First-principles data

Calculations on rhombohedral Hg<sub>7</sub>S<sub>5</sub>SeTe (R3m) with Stillinger-Weber (force field) yield an atomic volume of 27 Å³ per atom.

Calculations on triclinic C<sub>4</sub>H<sub>6</sub>O<sub>2</sub>S<sub>2</sub> (P-1) with HSE06+D3 yield an atomic volume of 11 Å³ per atom. Measurements on it find a volume of 10.92 Å³/atom (153 K, diffraction).

With DFT (PBEsol), we obtain for BiCrTe2 (R-3m, #166) (at 4.5 gigapascals) an atomic volume of 26 Å³ per atom.

With MACE-MPA-0 (machine-learned potential), we obtain for tetragonal Rb<sub>2</sub>MgMnF<sub>6</sub> (P4/mmm) (biaxially strained by +1% in the (001) plane) (remark: not the ground state) an atomic volume of 15 Å³ per atom.

Calculations on trigonal SiBi<sub>4</sub>Te<sub>7</sub> (P-3m1) (under an applied pressure of 8 GPa) with BEEF-vdW yield an atomic volume of 29 Å³ per atom.

With DFT-LDA, we obtain for Sn2ZnO3 (P21/m) an atomic volume of 16 Å³ per atom.

Calculations on triclinic ZnGa<sub>2</sub>S<sub>2</sub>TeSe (P1) with PET-MAD-S 1.6 (machine-learned potential) yield an atomic volume of 24 Å³ per atom.

With r2SCAN meta-GGA, we obtain for orthorhombic Hf<sub>4</sub>Ti<sub>2</sub>SiGe<sub>3</sub> (Amm2) (uniaxial [100] strain of +1.2%) an atomic volume of 18 Å³ per atom.

Calculations on HfRuGe (Pnma) (-0.5% biaxial strain in the (100) plane) with SevenNet-l3i5 (machine-learned potential) yield an atomic volume of 17 Å³ per atom.

Calculations on rhombohedral Cs<sub>2</sub>Rb<sub>2</sub>HgSb<sub>2</sub> (R-3m) (biaxially strained by +1% in the (0001) plane) with HSE06 hybrid DFT yield an atomic volume of 54 Å³ per atom.

Calculations on W2Mo3Ni (Pmmm) with r2SCAN+rVV10 yield an atomic volume of 15 Å³ per atom.

With DFT (PBEsol), we obtain for orthorhombic iron monoaluminide (Pnma) an atomic volume of 12 Å³ per atom. When FeAl (Pm-3m) is measured, the volume is 12.32 Å³/atom (diffraction).